First-principles data

Formula & Symmetry & System & Theory & Result & lab value \\
\hline
ordered In$_{0.5}$Al$_{0.5}$N & No. 156 & pressure: 2.5 GPa & r2SCAN meta-GGA & lattice constant a 3.292 Å; lattice constant c 5.435 Å; density 5.530 g/cm³; mean distance to the nearest neighbour 1.942 Å; shortest distance from Al to its first shell of neighbours 1.851 Å; longest distance from Al to its first shell of neighbours 1.976 Å & - \\
tilasite (CaMgAsO$_4$F) & - & pressure: 4 GPa & r2SCAN meta-GGA & lattice constant a 6.602 Å; lattice constant b 8.871 Å; lattice constant c 6.938 Å; density 3.956 g/cm³; mean distance to the nearest neighbour 1.803 Å; shortest distance from Ca to its first shell of neighbours 2.226 Å & CaMgAsO4F (tilasite, C2/c) at ambient pressure: density 3.77 g/cm³ (measured specific gravity); CaMgAsO4F (C2/c): a = 6.683, b = 8.95 Å (X-ray diffraction, on the paper's own axes) \\
Pb6CdSe7 & I4/mmm & -1% biaxial strain in the (110) plane & HSE06 hybrid DFT & lattice constant a 4.325 Å; lattice constant c 42.16 Å; density 8.037 g/cm³; mean distance to the nearest neighbour 2.912 Å; shortest distance from Cd to its first shell of neighbours 2.747 Å; longest distance from Cd to its first shell of neighbours 3.077 Å & - \\
InB$_3$N$_4$ & No. 8 & -1% equibiaxial strain in (001) & r2SCAN meta-GGA & lattice constant a 9.382 Å; lattice constant b 2.627 Å; lattice constant c 5.733 Å; density 4.918 g/cm³; mean distance to the nearest neighbour 1.561 Å; shortest distance from N to its first shell of neighbours 1.465 Å & - \\
ordered Ge$_{0.5}$Si$_{1.5}$C$_3$ & No. 8 & pressure: 10 GPa & r2SCAN meta-GGA & lattice constant a 16.55 Å; lattice constant b 2.779 Å; lattice constant c 4.195 Å; density 4.064 g/cm³; mean distance to the nearest neighbour 1.695 Å; shortest distance from Si to its first shell of neighbours 1.813 Å & - \\
PtSSe & No. 156 & - & r2SCAN+D3(BJ) & lattice constant a 3.641 Å; lattice constant c 5.141 Å; density 8.614 g/cm³; mean distance to the nearest neighbour 2.441 Å; mean distance from Pt to its 6 nearest neighbours 2.452 Å & - \\
ordered HfS$_{0.5}$SeTe$_{0.5}$ & No. 156 & - & r2SCAN+D3(BJ) & lattice constant a 3.768 Å; lattice constant c 12.59 Å; density 7.234 g/cm³; mean distance to the nearest neighbour 2.660 Å; shortest distance from Se to its first shell of neighbours 2.645 Å; longest distance from Se to its first shell of neighbours 2.686 Å & - \\
Na3WO3F3 & R3 & - & r2SCAN meta-GGA & lattice constant a 5.591 Å; lattice constant c 14.60 Å; density 4.509 g/cm³; mean distance to the nearest neighbour 2.026 Å; shortest distance from W to its first shell of neighbours 1.771 Å; longest distance from W to its first shell of neighbours 1.771 Å & - \\
Ba$_3$Mg$_2$Zn & No. 123 & - & r2SCAN meta-GGA & lattice constant a 4.253 Å; lattice constant c 12.96 Å; density 3.724 g/cm³; mean distance to the nearest neighbour 3.665 Å & - \\
Sn3Pb5O12 & P1 & -0.5% biaxial strain in the (001) plane & r2SCAN meta-GGA & lattice constant a 5.517 Å; lattice constant b 7.494 Å; lattice constant c 7.775 Å; density 8.889 g/cm³; mean distance to the nearest neighbour 2.118 Å; shortest distance from O to its first shell of neighbours 2.006 Å & - \\
Si & C2/m & at 1 GPa & r2SCAN meta-GGA & lattice constant a 13.77 Å; lattice constant b 3.832 Å; lattice constant c 6.313 Å; density 2.256 g/cm³; mean distance to the nearest neighbour 2.330 Å; shortest distance from Si to its first shell of neighbours 2.309 Å & Si (diamond type, Fd-3m) at ambient pressure: density 2.33 g/cm³ \\
ZrNiGe & No. 189 & - & r2SCAN meta-GGA & lattice constant a 6.492 Å; lattice constant c 3.840 Å; density 7.909 g/cm³; mean distance to the nearest neighbour 2.566 Å & - \\
ordered Sc$_{0.5}$Al$_{0.5}$N & No. 115 & pressure: 4.5 GPa & DFT (PBEsol) & lattice constant a 3.226 Å; lattice constant c 4.613 Å; density 3.458 g/cm³; mean distance to the nearest neighbour 1.950 Å; shortest distance from Al to its first shell of neighbours 1.915 Å; longest distance from Al to its first shell of neighbours 1.915 Å & - \\
InGa$_2$BSb$_4$ & No. 6 & +3% equibiaxial strain in (001) & r2SCAN meta-GGA & lattice constant a 7.629 Å; lattice constant b 4.366 Å; lattice constant c 7.402 Å; density 5.428 g/cm³; mean distance to the nearest neighbour 2.533 Å; shortest distance from In to its first shell of neighbours 2.763 Å & - \\
NbWSSe$_3$ & No. 156 & - & r2SCAN+D3(BJ) & lattice constant a 3.347 Å; lattice constant c 12.75 Å; density 7.327 g/cm³; mean distance to the nearest neighbour 2.519 Å & - \\
BaSnS3 & C2/m & - & HSE06 hybrid DFT & lattice constant a 11.83 Å; lattice constant b 6.946 Å; lattice constant c 6.507 Å; density 4.468 g/cm³; mean distance to the nearest neighbour 2.630 Å; β of the conventional cell 101.7 ° & BaSnS3 (monoclinic): density 4.14 g/cm³ (experimental) \\